Calculated properties

1. D022 NbAl3 [I4/mmm], at 5 GPa: PBEsol a 3.781 Å, lattice parameter c 8.463 Å, D_calc 4.773 g/cc, mean nearest-neighbour distance 2.673 Å, shortest Al–neighbor distance in the first coordination shell 2.673 Å, longest Al bond length in the first coordination shell 2.837 Å [experiment: NbAl3 (DO22, I4/mmm) at ambient pressure: density = 4.5 g/cm³ (approximate); NbAl3 (D0_22, I4/mmm) at ambient pressure: a = 3.845, c = 8.601 Å]
2. B3 beryllium selenide, under 5 GPa pressure: PBEsol a 5.034 Å, D_calc 4.581 g/cc, mean nearest-neighbour distance 2.180 Å, shortest Se–neighbor distance in the first coordination shell 2.180 Å, longest Se bond length in the first coordination shell 2.180 Å, relative change in volume ΔV/V_0 -5.451 % [experiment: BeSe (sphalerite, F-43m) at ambient pressure: a = 5.139 Å (298 K), density = 4.315 g/cm³]
3. B2 VRu [Pm-3m]: r2SCAN a 2.986 Å, D_calc 9.481 g/cc, mean nearest-neighbour distance 2.586 Å, shortest Ru–neighbor distance in the first coordination shell 2.586 Å, longest Ru bond length in the first coordination shell 2.586 Å [experiment: a = 3.003 Å (polycrystal, X-ray diffraction)]
4. wurtzite boron monophosphide [P6₃mc, hexagonal], under 8 GPa pressure: PBEsol a 3.133 Å, lattice parameter c 5.201 Å, D_calc 3.138 g/cc, mean nearest-neighbour distance 1.924 Å, shortest B–neighbor distance in the first coordination shell 1.924 Å, longest B bond length in the first coordination shell 1.944 Å [experiment: BP (cubic, F-43m) at ambient pressure: density = 2.97 g/cm³ (theoretical density)]
5. LiI [Fm-3m]: PBEsol a 5.904 Å, D_calc 4.321 g/cc, mean nearest-neighbour distance 2.952 Å, average distance between Li and its 6 nearest neighbours 2.952 Å [experiment: a = 6 Å (rock salt, X-ray diffraction), density = 4.08 g/cm³ (cubic)]
6. AuIn2 [Fm-3m]: PBEsol a 6.533 Å, D_calc 10.16 g/cc, mean nearest-neighbour distance 2.829 Å [experiment: a = 6.5 Å (C1 (fluorite or antifluorite type)), density = 10.3 g/cm³]
7. TiSi₂C₃ [P3m1, trigonal], +1.5% biaxial strain parallel to (0001): PBEsol a 3.191 Å, lattice parameter c 7.809 Å, D_calc 3.378 g/cc, mean nearest-neighbour distance 1.921 Å, shortest Ti–neighbor distance in the first coordination shell 1.995 Å, longest Ti bond length in the first coordination shell 2.066 Å
8. diamond cubic elemental tin, under 4 GPa pressure: PBEsol a 6.369 Å, D_calc 6.105 g/cc, mean nearest-neighbour distance 2.758 Å, shortest Sn–neighbor distance in the first coordination shell 2.758 Å, longest Sn bond length in the first coordination shell 2.758 Å, relative change in volume ΔV/V_0 -7.633 % [experiment: Sn (α, Fd-3m) at ambient pressure: density = 5.8 g/cm³ (293 K); Sn (α, diamond, Fd-3m) at ambient pressure: a = 6.489 Å (below 13 C)]
9. Cd₃SnTe₄ [P4/mmm, tetragonal]: PBEsol a 4.304 Å, lattice parameter c 12.06 Å, D_calc 7.182 g/cc, mean nearest-neighbour distance 2.991 Å
10. 3R-copper indium oxide: PBEsol a 3.299 Å, lattice parameter c 17.37 Å, D_calc 6.399 g/cc, mean nearest-neighbour distance 1.922 Å [experiment: a = 3.292, c = 17.388 Å (delafossite)]
11. SiSn [P-6m2]: r2SCAN a 4.232 Å, lattice parameter c 6.995 Å, D_calc 4.494 g/cc, mean nearest-neighbour distance 2.485 Å, shortest Si–neighbor distance in the first coordination shell 2.369 Å, longest Si bond length in the first coordination shell 2.602 Å
12. ordered Sc₀.₅In₀.₅N [R3m, rhombohedral]: PBEsol a 3.483 Å, lattice parameter c 16.85 Å, D_calc 5.286 g/cc, mean nearest-neighbour distance 2.101 Å
13. fcc iridium [Fm-3m, cubic]: PBEsol a 3.834 Å, D_calc 22.65 g/cc, mean nearest-neighbour distance 2.711 Å, shortest Ir–neighbor distance in the first coordination shell 2.711 Å, longest Ir bond length in the first coordination shell 2.711 Å [experiment: a = 3.839 Å (fcc, synthetic), density = 22420 kg/m³ (fcc, 290 K)]
14. Nb [Im-3m], at 8 GPa: PBEsol a 3.227 Å, D_calc 9.179 g/cc, mean nearest-neighbour distance 2.795 Å, shortest Nb–neighbor distance in the first coordination shell 2.795 Å, longest Nb bond length in the first coordination shell 2.795 Å, relative change in volume ΔV/V_0 -3.910 % [experiment: Nb (Im-3m) at ambient pressure: density = 8.57 g/cm³ (at STP); Nb (body-centred cubic, Im-3m) at ambient pressure: a = 3.3 Å (300 K, X-ray diffraction)]
15. delta-TiH2 [Fm-3m]: r2SCAN a 4.409 Å, D_calc 3.865 g/cc, mean nearest-neighbour distance 1.909 Å, shortest Ti–neighbor distance in the first coordination shell 1.909 Å, longest Ti bond length in the first coordination shell 1.909 Å [experiment: a = 4.461 Å (fcc, made under electron beam, 1 Mrad/s, X-ray diffraction), density = 3.75 g/cm³ (fcc)]
16. MgAgAs-type LuNiSb: PBEsol a 6.184 Å, D_calc 9.983 g/cc, mean nearest-neighbour distance 2.678 Å, average distance between Lu and its 4 nearest neighbours 2.678 Å [experiment: a = 6.219 Å (diffraction)]
17. AlB2-type niobium diboride, under 4 GPa pressure: PBEsol a 3.082 Å, lattice parameter c 3.273 Å, D_calc 7.062 g/cc, mean nearest-neighbour distance 1.992 Å, shortest Nb–neighbor distance in the first coordination shell 2.418 Å, longest Nb bond length in the first coordination shell 2.418 Å [experiment: NbB2 (AlB2 type, P6/mmm) at ambient pressure: a = 3.086, c = 3.306 Å (X-ray diffraction); NbB2 (hexagonal, P6/mmm) at ambient pressure: density = 6.98 g/cm³]
18. hexagonal diamond elemental silicon [P6₃/mmc, hexagonal]: r2SCAN a 3.830 Å, lattice parameter c 6.335 Å, D_calc 2.318 g/cc, mean nearest-neighbour distance 2.351 Å, shortest Si–neighbor distance in the first coordination shell 2.351 Å, longest Si bond length in the first coordination shell 2.369 Å [experiment: a = 3.8, c = 6.28 Å (δ-Si, α-La type, decompressed from β-Si); Si (Fd-3m): density = 2.33 g/cm³ (bulk)]
19. LaRu2Si2 [I4/mmm]: PBEsol a 4.197 Å, lattice parameter c 9.857 Å, D_calc 7.596 g/cc, mean nearest-neighbour distance 2.545 Å [experiment: a = 4.22, c = 9.951 Å (diffraction)]
20. zinc-blende ZnS [F-43m]: PBEsol a 5.355 Å, D_calc 4.215 g/cc, mean nearest-neighbour distance 2.319 Å, shortest S–neighbor distance in the first coordination shell 2.319 Å, longest S bond length in the first coordination shell 2.319 Å [experiment: a = 5.41 Å (cubic, 300 K), density = 4.09 g/cm³ (sphalerite)]
21. NaTlO₂ [R-3m, rhombohedral], -1% biaxial strain parallel to (0001): PBEsol a 3.334 Å, lattice parameter c 16.61 Å, D_calc 8.083 g/cc, mean nearest-neighbour distance 2.336 Å, shortest Na–neighbor distance in the first coordination shell 2.448 Å, longest Na bond length in the first coordination shell 2.448 Å [experiment: unstrained NaTlO2 (R-3m): a = 3.35, c = 16.5 Å (powder, diffraction)]
22. half-Heusler ScPdSb, under 6 GPa pressure: PBEsol a 6.194 Å, D_calc 7.635 g/cc, mean nearest-neighbour distance 2.682 Å, shortest Sc–neighbor distance in the first coordination shell 2.682 Å, longest Sc bond length in the first coordination shell 2.682 Å, relative change in volume ΔV/V_0 -4.691 %
23. Ta₂NbC₃ [I4/mmm, tetragonal]: PBEsol a 3.141 Å, lattice parameter c 13.34 Å, D_calc 12.38 g/cc, mean nearest-neighbour distance 2.205 Å
24. B1 lithium fluoride, -0.5% biaxial strain parallel to (111): PBEsol a 3.992 Å, D_calc 2.707 g/cc, mean nearest-neighbour distance 1.996 Å, shortest F–neighbor distance in the first coordination shell 1.996 Å, longest F bond length in the first coordination shell 1.996 Å, ε_⊥ (normal to the (111) plane) 0.212 % [experiment: unstrained LiF (Fm-3m): a = 4.027 Å (single crystal, from 2d spacing of (200) planes); unstrained LiF (cubic, Fm-3m): density = 2.64 g/cm³ (298 K)]